{"compound": "Mn2SiO6", "space_group": "P42/mnm", "method": "r2SCAN", "maximum on-site magnetic moment [μ_B]": 2.40, "volume magnetization μ0M [T]": 0.00, "energy advantage of parallel spin alignment over the best alternative arrangement [meV per magnetic atom]": -51}
{"compound": "Ga3CsAs2S2", "space_group": "I-4m2", "method": "r2SCAN+rVV10", "formation energy per atom [eV/atom]": -0.80}
{"compound": "ReCaO3", "space_group": "Pnma", "system": "transition: Néel", "method": "r2SCAN linear response, Monte Carlo", "linear-response Néel temperature TN [K]": 805}
{"compound": "Os2Ru3Pa2B4", "space_group": "Fmmm", "method": "r2SCAN", "remark": "the magnetic order is undecided", "maximum on-site magnetic moment [μ_B]": 0.43, "volume magnetization μ0M [T]": 0.00, "magnitude of the spin polarization at the Fermi level [%]": 0.0, "energy advantage of parallel spin alignment over the best alternative arrangement [meV per magnetic atom]": -0.4}
{"compound": "MnCrO2(OH)2", "space_group": "Fdd2", "method": "r2SCAN+U", "maximum on-site magnetic moment [μ_B]": 3.37, "volume magnetization μ0M [T]": 0.00, "energy advantage of parallel spin alignment over the best alternative arrangement [meV per magnetic atom]": -33}
{"compound": "Tl6SBr4", "space_group": "P4/mnc", "method": "HSE06, on r2SCAN+rVV10's cells", "HSE06 energy gap variation ΔEg upon 1% in-plane stretching [meV]": 56}
{"compound": "LuLaSe3", "space_group": "Cmcm", "method": "vdW-DF3-opt2", "magnetization M [μ_B/atom]": 0.00}
{"compound": "Tl3FeF5", "space_group": "Cmcm", "method": "r2SCAN+U", "remark": "the magnetic order is undecided", "magnetization M [μ_B/atom]": 0.44}
{"compound": "HgO", "space_group": "Pbcm", "method": "HSE06", "computed VBM–CBM gap [eV]": 2.74, "experimental value": "HgO (Pnma): band gap 2.19 eV (photoconductivity)"}
{"compound": "Na4SrSI4", "space_group": "Pmmn", "method": "r2SCAN", "computed VBM–CBM gap [eV]": 3.92}
{"compound": "YBr3", "space_group": "C2/m", "method": "r2SCAN+D4", "formation energy per atom [eV/atom]": -2.15, "experimental value": "YBr3 (R-3): formation enthalpy -845.6 kJ/mol (298 K, solution calorimetry in 4 N HX)"}
{"compound": "Lu2HfO5", "space_group": "Cm", "method": "r2SCAN", "volumetric mass density [g/cc]": 9.84, "decomposition energy ΔEd (compound minus competing phases) [meV atom⁻¹]": 134, "cohesive energy (E_coh) [eV/atom]": 7.37}